crystal	symmetry	case	functional	atomic volume [Å³/atom]	measured
LaCuSi	P63/mmc	-3% uniaxial strain along [11-20]	DFT (r2SCAN)	21.3	unstrained LaCuSi (P63/mmc): volume = 21.41 Å³/atom (diffraction)
Mo1 Rh2 Zn1	P4/mmm, no. 123	-	r2SCAN+SOC	13.9	-
B2 O4 Pt1	C2/c, no. 15	-	DFT (PBEsol)	8.9	-
RbSrCaO6I	R3	at 2.5 GPa	DFT (PBEsol)	15.4	-
Na4 S3 Se3 Zr2	Cm, no. 8	-	vdW-DF2	25.1	-
B3 In1 Sb4	Cm, no. 8	-	OFR2	21.7	-
Br1 Ca2 Sb1	R-3m, no. 166	-	DFT (PBEsol)	30.8	-
Ba2Ga4Te3Se5	Pm	-	DFT (PBEsol)	30.4	-
Co5Al4Ge	P4/mmm	-	MACE-MPA-0 (machine-learned potential)	11.6	-
Br2 Ca3 I1 P1	P4/mmm, no. 123	-	DFT (r2SCAN)	30.5	-
Pt3 Se4 Te2	P3m1, no. 156	pressure: 1 GPa	DFT (LDA)	20.2	-
Ge5 Sn1	Imm2, no. 44	+1.5% biaxial strain parallel to (010)	DFT (r2SCAN)	25.3	-
Ag2 Cs1 Na1 Te2	P-3m1, no. 164	-	r2SCAN+D3(BJ)	30.3	-
Rb4Br3I	Cmmm	-	DFT (PBEsol)	42.2	-
wolframite-type ScNbO4	P2/c	+3% biaxial strain in the (001) plane	r2SCAN+D3(BJ)	11.9	-
Cl2 F2 La2 Se1	R-3m, no. 166	uniaxial strain ε = -2.4% along [1-100]	PET-MAD-S 1.6+D3(BJ) (machine-learned potential)	22.1	-
gallium(III) antimonide	-	-	AFQMC	28.1	-
TaWMo3	I4mm	-	SevenNet-0 (machine-learned potential)	16.4	-
tricalcium dinitride	P-3m1, no. 164	+2.4% biaxial strain parallel to (10-10)	DFT (PBEsol)	17.2	-
Bi1 O6 Sb1 Zn2	R-3, no. 148	-	DFT (PBEsol)	13.1	-
Rb3TeF	Pm-3m	+3% biaxial strain in the (001) plane	DFT (r2SCAN)	35.3	-
Al1 As3 Ga2	I-4m2, no. 119	-	GFN1-xTB (tight binding)	23.2	-
ordered Hg0.5Zn0.5Se	P-4m2, no. 115	pressure: 3 GPa	DFT (r2SCAN)	24.8	-
AgZnIn	F-43m	-	hybrid DFT (HSE06)	21.5	-
Zr3Rh2Cu	P4/mmm	-	OFR2	17.2	-
CaMg2P2O8	P-3	-	PET-MAD-S 1.6 (machine-learned potential)	13.4	-
Ba2 Br2 Hg1 O2	C2/m, no. 12	uniaxial strain ε = +1.2% along [001]	DFT (PBEsol)	25.7	-
wurtzite ZnO	P63mc	-	MACE-MPA-0 (machine-learned potential)	12.4	volume = 11.90 Å³/atom (293 K, diffraction)
211 MAX phase vanadium aluminium carbide	-	uniaxial strain ε = +1.5% along [1-100]	PET-MAD-S 1.6 (machine-learned potential)	11.9	-
Ag1 In1 Mg1	F-43m, no. 216	-	PET-OMAD-S (machine-learned potential)	22.6	-
wurtzite BP	P63mc	+1% uniaxial strain along [11-20]	PET-OMat-S+D3(BJ) (machine-learned potential)	11.5	unstrained BP (F-43m): volume = 11.77 Å³/atom (diffraction)
In2SnGeTe6	P31m	-	optB88-vdW	34.0	-